Simulation summary

compound  symmetry  case  theory  remark  result  experimental value
perovskite potassium metatantalate  -  -  PBEsol0  -  calculated smallest direct gap 4.869 eV  smallest direct gap 4.15 eV (295 K, spectroscopic ellipsometry)
BeZnS₂  Cm, No. 8  -  GGA-PBEsol  -  mean electron mass 0.40 electron masses  -
MnFe₂Pt  I4/mmm, No. 139  -  OFR2  not the ground state  net moment 2.24 μB per atom  -
Nb₂WB₆  R-3m, No. 166  -  r²SCAN  -  lowest optical phonon at the zone centre (negative if imaginary) 99.46 cm⁻¹  -
ScAgZnSn  Pmmm, No. 47  -  LAK  -  density of states within about 0.2 eV of the Fermi level 0.451 states/eV per atom; mean Fermi velocity 6.526 10⁵ m/s  -
InAl₂PAs₂  I-4m2, No. 119  -1% uniaxial strain along [110]  r²SCAN  -  lowest optical phonon at the zone centre (negative if imaginary) 68.53 cm⁻¹; mean lattice thermal conductivity at 300 K 21.96 W/(m K); lattice thermal conductivity across the c axis at 300 K 25.78 W/(m K); mean lattice thermal conductivity at 300 K with a single isotope of each element 22.00 W/(m K)  -
Ag₅Si  Amm2, No. 38  -  MS-B86bl  -  density of states within about 0.4 eV of the Fermi level 0.322 states/eV per atom  -
ilmenite lithium metaniobate  -  +1% biaxial strain in the (0001) plane  AM05  -  calculated smallest direct gap 3.880 eV  unstrained LiNbO3 (R3c): smallest direct gap 3.9 eV (single crystal, 298 K, direct transition)
aluminium antimonate  Cmcm, No. 63  -  LDA  -  calculated smallest direct gap 1.364 eV  -
Sr₂CdSi  Amm2, No. 38  -  r²SCAN  -  volume 31.9 Å³ per atom  -
CdZn₃SeS₃  Amm2, No. 38  -  r²SCAN+SOC  -  mean electron mass 0.17 electron masses  -
Na₂CdSnSTe₃  Cm, No. 8  -  vdW-DF  doubtful: it includes the strain energy of another functional's geometry  energy of formation -0.60 eV per atom  -
NiB₄  R-3m, No. 166  -  r²SCAN  -  energy of formation -0.03 eV per atom  -
Y₃CoAl₃Sn₂  P-62m, No. 189  -  GGA-PBEsol  without LO-TO splitting  top optical phonon 341 cm⁻¹  -
LaCu₂GeSi  I4mm, No. 107  -  GGA-PBEsol  -  bulk modulus 113 GPa  -
LaSb₂O₄Br  P4/mmm, No. 123  -  GGA-PBEsol  -  lowest optical phonon at the zone centre (negative if imaginary) 48.69 cm⁻¹; mean electronic relative permittivity 7.033; long-wavelength refractive index (mean over directions) 2.652  -